Q: What does r²SCAN + SOC give for Ga₂Bi₂Rb₂O₇ (P3̄m1)?
A: The band gap Eg including spin-orbit coupling (r2SCAN) is 3.67 eV.

Q: What does r²SCAN + SOC give for C₈H₉I₃O₂Te (P1̄)?
A: The band gap Eg including spin-orbit coupling (r2SCAN) is 1.64 eV.

Task: estimate the r²SCAN + SOC result for LiVO2(TeO3) (P212121).
Answer: band gap Eg including spin-orbit coupling (r2SCAN) 2.96 eV

Task: estimate the r²SCAN + SOC result for C₈H₆S₂ (P2₁/c).
Answer: band gap Eg including spin-orbit coupling (r2SCAN) 2.58 eV

Task: estimate the r²SCAN + SOC result for CaSr₂P₄ (Fdd2).
Answer: band gap Eg including spin-orbit coupling (r2SCAN) 1.10 eV

Task: estimate the r²SCAN + SOC result for C₁₈H₁₆N₂PtS₂ (Cc).
Answer: band gap Eg including spin-orbit coupling (r2SCAN) 2.04 eV

Q: What does r²SCAN + SOC give for SrAgScF6 (P-31c)?
A: The band gap Eg including spin-orbit coupling (r2SCAN) is 3.62 eV.

Task: estimate the r²SCAN + SOC result for C₁₀H₁₄Cl₂N₈O₃ (P1̄).
Answer: band gap Eg including spin-orbit coupling (r2SCAN) 3.75 eV

Task: estimate the r²SCAN + SOC result for Na4IrSbO6 (C2).
Answer: band gap Eg including spin-orbit coupling (r2SCAN) 1.52 eV

Task: estimate the r²SCAN + SOC result for BaVO₅SeF (Pbca).
Answer: band gap Eg including spin-orbit coupling (r2SCAN) 3.34 eV

Experimentally, In2Zn3S6 (P3m1) has an optical gap of 2.74 eV (extrapolated as for an indirect gap, at room temperature, by diffuse reflectance, on a powder).
Q: What does r²SCAN + SOC give for In₂Zn₃S₆ (P3m1)?
A: The band gap Eg including spin-orbit coupling (r2SCAN) is 0.31 eV.

Task: estimate the r²SCAN + SOC result for Zn₂AcKH₈ (P3̄).
Answer: band gap Eg including spin-orbit coupling (r2SCAN) 3.49 eV

Q: What does r²SCAN + SOC give for RhLiNaF₅ (C2/c)?
A: The band gap Eg including spin-orbit coupling (r2SCAN) is 1.78 eV.

Task: estimate the r²SCAN + SOC result for Al₂InAg₃Se₆ (I4̄).
Answer: band gap Eg including spin-orbit coupling (r2SCAN) 1.24 eV

Task: estimate the r²SCAN + SOC result for KAcS₂O₈ (P1̄).
Answer: band gap Eg including spin-orbit coupling (r2SCAN) 6.77 eV

Q: What does r²SCAN + SOC give for Bi₂K₈Te (Immm)?
A: The band gap Eg including spin-orbit coupling (r2SCAN) is 0.36 eV.

Task: estimate the r²SCAN + SOC result for ZrCuNaCl₆ (P3̄1c).
Answer: band gap Eg including spin-orbit coupling (r2SCAN) 1.27 eV

Q: What does r²SCAN + SOC give for ZnMgTe₂ (P4̄m2)?
A: The band gap Eg including spin-orbit coupling (r2SCAN) is 1.89 eV.

Task: estimate the r²SCAN + SOC result for Tl3La2YS6 (C2/m).
Answer: band gap Eg including spin-orbit coupling (r2SCAN) 2.00 eV

Q: What does r²SCAN + SOC give for CuNa₂CsBr₄ (Cmcm)?
A: The band gap Eg including spin-orbit coupling (r2SCAN) is 2.74 eV.

Task: estimate the r²SCAN + SOC result for Zn₂LaCsCl₈ (R3̄).
Answer: band gap Eg including spin-orbit coupling (r2SCAN) 3.89 eV

Q: What does r²SCAN + SOC give for SrZrAs₂O₈ (C2/m)?
A: The band gap Eg including spin-orbit coupling (r2SCAN) is 4.19 eV.

Q: What does r²SCAN + SOC give for AgRbHCl₃ (C2/m)?
A: The band gap Eg including spin-orbit coupling (r2SCAN) is 3.42 eV.

Q: What does r²SCAN + SOC give for anti-Ruddlesden–Popper Ca₄As₂O?
A: The band gap Eg including spin-orbit coupling (r2SCAN) is 1.51 eV.

Q: What does r²SCAN + SOC give for HgI2Cl (P1)?
A: The band gap Eg including spin-orbit coupling (r2SCAN) is 1.81 eV.

Task: estimate the r²SCAN + SOC result for C₁₀H₁₄ClN₅O₄ (P2₁/m).
Answer: band gap Eg including spin-orbit coupling (r2SCAN) 3.19 eV

Q: What does r²SCAN + SOC give for Rb2Tl2S3 (C2/m)?
A: The band gap Eg including spin-orbit coupling (r2SCAN) is 0.71 eV.

In experiments on V2Ca2O7 (P-1), the band gap is 2.67 eV (powder, UV-visible absorption edge).
Task: estimate the r²SCAN + SOC result for V₂Ca₂O₇ (P1̄).
Answer: band gap Eg including spin-orbit coupling (r2SCAN) 3.23 eV

Task: estimate the r²SCAN + SOC result for C₂₁H₂₈Cl₆O₃ (P1).
Answer: band gap Eg including spin-orbit coupling (r2SCAN) 2.92 eV

Task: estimate the r²SCAN + SOC result for K₂CsSbS₄ (I4̄2m).
Answer: band gap Eg including spin-orbit coupling (r2SCAN) 2.79 eV

Q: What does r²SCAN + SOC give for Mg3Ge2O5(OH)4 (P31m)?
A: The band gap Eg including spin-orbit coupling (r2SCAN) is 3.59 eV.

Task: estimate the r²SCAN + SOC result for ternary skutterudite Ge3Ir2S3 (R-3).
Answer: band gap Eg including spin-orbit coupling (r2SCAN) 1.19 eV